compound	space group	system	method	remark	result	experiment
monoclinic Cd5 S5 Se1 Sn1	Cm	-	DFT (r2SCAN)	-	average distance from the Sn site to its 4 nearest neighbors 2.778 Å	-
monoclinic Cs4 O4 Ru1	C2/m	-	MACE-MPA-0 (machine-learned potential)	without LO-TO splitting	highest-frequency Γ mode without LO–TO splitting 593 1/cm	-
monoclinic Cd2 Ti5	C2/m	-	RPA@r2SCAN	-	formation energy from the elements 0.04 eV/atom	-
rhombohedral Cr1 Hf1 N4 Ti2	R3m	-	vdW-DF	-	net magnetic moment μ 0.26 μB/atom	-
tetragonal Ac2 O4 Zn1	I4/mmm	-0.5% biaxial strain parallel to (001)	hybrid DFT (HSE06)	-	perpendicular strain ε_⊥ along the (001) normal 0.418 %	-
orthorhombic Fe2 Ge8 Ni1 Pt1	Immm	-	hybrid DFT (HSE06)	doubtful: it includes the strain energy of another functional's geometry	formation energy from the elements 0.07 eV/atom	-
orthorhombic Pb1 S1	Cmcm	under 2 GPa pressure	r2SCAN+rVV10	-	largest Pb–ligand distance in the first coordination shell 2.946 Å; dilatation ΔV/V -4.372 %	-
monoclinic S8 Sn2 Ta1 Zr1	P2/m	-	optB88-vdW	-	density of states within about 0.4 eV of the Fermi energy 0.217 states/eV per atom	-
rhombohedral Al2 In5 N3 P4	R3m	-	DFT (r2SCAN)	-	ρ_calc 4.796 g cm⁻³; nearest-neighbor distance averaged over all atoms 2.270 Å; cell length a 3.806 Å; lattice constant c 65.75 Å; average distance from the P site to its 4 nearest neighbors 2.411 Å	-
trigonal Cd6 S2 Se1 Te3	P3m1	-	SevenNet-l3i5 (machine-learned potential)	-	bulk modulus K 39 GPa	-
monoclinic C28H32ZnO9	C2	-	rVV10	doubtful: the cell isn't fully relaxed	formation energy from the elements -0.41 eV/atom	-
hexagonal Ga1 Ni1 U1	P-62m	-	DFT (r2SCAN)	doubtful	volume 17.3 Å³/atom	volume 17.32 Å³/atom (diffraction)
cubic Cl6 Hf1 Ti1	Fm-3m	-	DFT (PBEsol)	-	volume 28.9 Å³/atom	-
orthorhombic Ag2 Se1 Si1 Te2	Cmc21	-	DFT (r2SCAN)	-	cell length a 13.14 Å; lattice parameter b 7.505 Å; lattice constant c 6.907 Å; ρ_calc 5.638 g cm⁻³; nearest-neighbor distance averaged over all atoms 2.508 Å; minimum first-shell coordination distance d_min of Si 2.358 Å	-
tetragonal Co2 Pb1 V1	I4/mmm	constrained to the VCo2Ge lattice	WC	-	net magnetic moment μ 0.58 μB/atom	-
Pt2Cu	Fd-3m	-	PET-OMAD-S (machine-learned potential)	-	volume 15.9 Å³/atom	-
tetragonal O6 Pb2 Sn1 Zr1	P4/mmm	-	hybrid DFT (HSE06)	-	volume 13.9 Å³/atom	-
orthorhombic Co1 Ni4 Pd1 Pt2 Si4	Amm2	-0.5% biaxial strain parallel to (001)	SOGGA11	-	density of states within about 0.4 eV of the Fermi energy 0.428 states/eV per atom; elastic strain energy 0.647 meV atom⁻¹; mean in-plane normal stress in the tension-positive convention -1.370 GPa	-
PbWF6	I4/m	-	MACE-MPA-0 (machine-learned potential)	doubtful	bulk modulus K 45 GPa	-
BaVI4	P2/m	-	r2SCAN+rVV10	-	net magnetic moment μ 0.50 μB/atom	-
tetragonal Co1 Hf1 Si2 Zr1	I-4m2	-	DFT (r2SCAN)	-	volume 16.7 Å³/atom	-
orthorhombic Mn1 Ni1 Rh1 Zn1	Pmmm	-	DFT (LDA)	-	computed energy band gap 0.00 eV	-
hexagonal In1 Pt2	P63/mmc	(0001)-plane biaxial strain: +2%, cell clamped out of plane	MS0	-	density of states within about 0.2 eV of the Fermi energy 0.379 states/eV per atom; elastic strain energy 20.04 meV atom⁻¹; mean in-plane normal stress in the tension-positive convention 9.187 GPa	-
monoclinic C6 Mo1 Si2 Ta2 W1	Cm	-	vdW-DF3-opt2	-	computed energy band gap 0.00 eV	-